Formula & Space group & System & Method & Remark & Result & expt. \\
\hline
Al₂CuAuSe₄ & I4̄, #82 & - & rVV10 & - & calculated smallest direct gap 0.483 eV & - \\
NiCo₂Ta & P4/mmm, #123 & - & DFT (PBEsol) & - & bulk elastic modulus 261 GPa & - \\
RbPtO6Br & P312 & on the lattice of RbPtO6I & r2SCAN+D3(BJ)-ATM & without LO-TO splitting & top zone-centre optical mode 672 cm^-1 & - \\
Cd4SSe2Te & P-4m2 & - & DFT (PBEsol) & - & elastic stiffness coefficient c13 45.19 GPa; elastic stiffness coefficient c33 60.72 GPa; elastic stiffness coefficient c44 20.86 GPa; polycrystalline Poisson's ratio ν (Hill average) 0.366; aggregate compressional wave velocity VP 3.589 km s⁻¹; transverse acoustic velocity vT in polycrystalline form 1.650 km s⁻¹ & - \\
BiCuBa & P6̄m2, #187 & - & vdW-DF2 & - & formation energy per atom -0.6 eV atom⁻¹ & - \\
Pt₃ZrSi₂ & P6/mmm, #191 & - & HSE06 hybrid DFT & - & lowest Γ-point phonon frequency excluding acoustic modes (imaginary reported as negative) -78.44 cm^-1 & - \\
InCuSe₂ & Pm, #6 & at 0.5 GPa & vdW-DF2 & without LO-TO splitting & top zone-centre optical mode 193 cm^-1 & InCuSe2 (I-42d) at ambient pressure: highest zone-centre phonon = 212 cm⁻¹ (unpolarised far-infrared reflectivity) \\
Sr₃Na₃AsSb₂ & P6̄2m, #189 & - & PET-OMat-S (machine-learned potential) & without LO-TO splitting & top zone-centre optical mode 194 cm^-1 & - \\
Cu₃SbS₄ & P4̄3m, #215 & - & r2SCAN meta-GGA & - & near-Fermi-level density of states (DOS, window half-width ≈ 0.2 eV) 0.225 states/eV per atom & - \\
TiTe₂ & P6₃mc, #186 & +4.5% biaxial strain in the (0001) plane, other dimensions held & r2SCAN+D3(BJ) & without LO-TO splitting & top zone-centre optical mode 251 cm^-1 & - \\
HfGeO₄ & I4̄m2, #119 & - & RPA@r2SCAN & - & formation energy per atom -2.7 eV atom⁻¹ & - \\
CsMg3ZnPAs2 & Pmm2 & - & DFT (PBEsol) & doubtful & mean high-frequency relative permittivity 8.312; long-wavelength index of refraction (isotropic average) 2.883 & - \\
TiCoCuIn & F-43m & - & HSE06 hybrid DFT & - & formation energy per atom 0.0 eV atom⁻¹ & - \\
ordered YSc₀.₅In₀.₅N₂ & Cmmm, #65 & - & DFT (PBEsol) & doubtful & mean high-frequency relative permittivity 10.15; long-wavelength index of refraction (isotropic average) 3.186 & - \\
Al4N3P & Cm & - & r2SCANh & - & calculated smallest direct gap 1.000 eV & - \\
ordered Mg₀.₂₅Cd₀.₂₅Zn₀.₅O & Amm2, #38 & - & DFT (PBEsol) & doubtful & static εr 9 & - \\
Pt₇AgGe₂ & Cm, #8 & - & SevenNet-0 (machine-learned potential) & doubtful: it relaxed to a cell whose proportions differ from the given one's by over 8% & formation energy per atom -0.2 eV atom⁻¹ & - \\
rhombohedral Al4C3 & R-3m & - & r2SCAN meta-GGA & - & a-axis length 3.334 angstrom; lattice parameter c 24.92 angstrom; density 2.988 g/cm^3; mean nearest-neighbour distance 1.961 angstrom; shortest Al–neighbor distance in the first coordination shell 1.914 angstrom; longest Al bond length in the first coordination shell 2.166 angstrom & a = 3.325, c = 24.94 Å (rhombohedral), density = 3 g/cm³ (X-ray density, X-ray diffraction) \\
W₂MoN₃ & Cm, #8 & - & r2SCAN meta-GGA & - & near-Fermi-level density of states (DOS, window half-width ≈ 0.2 eV) 0.503 states/eV per atom; directionally averaged bare plasma frequency 6.924 eV; ρ0λ averaged over transport directions 6.461 10⁻¹⁶ Ω m² & - \\
InAgPdCo & Pmmm, #47 & on the lattice of PtPdAgIn & WC & - & near-Fermi-level density of states (DOS, window half-width ≈ 0.2 eV) 0.979 states/eV per atom; average electron speed at the Fermi level 1.869 10⁵ m/s; electron spin polarization in an energy window around EF -67.21 %; highest spin moment of any atom 1.434 μ_B & - \\
ordered Mg₀.₅Zn₀.₅Se & I4̄2d, #122 & - & SCAN+rVV10 & - & directional harmonic mean hole mass ⟨1/mh*⟩⁻¹ 0.410 m0; E − E(P4̄m2) -4.56 meV atom⁻¹ & - \\
In₃NaP₂Te₂ & P4̄m2, #115 & on the lattice of NaIn3P2Se2 & PET-OMAD-S (machine-learned potential) & without LO-TO splitting & top zone-centre optical mode 343 cm^-1 & - \\
AuPt₃Ru₂V₂ & Fmmm, #69 & - & DFT (PBEsol) & - & bulk elastic modulus 276 GPa & - \\
BaS3 & Aea2 & - & r2SCAN meta-GGA & - & formation energy per atom -1.3 eV atom⁻¹ & - \\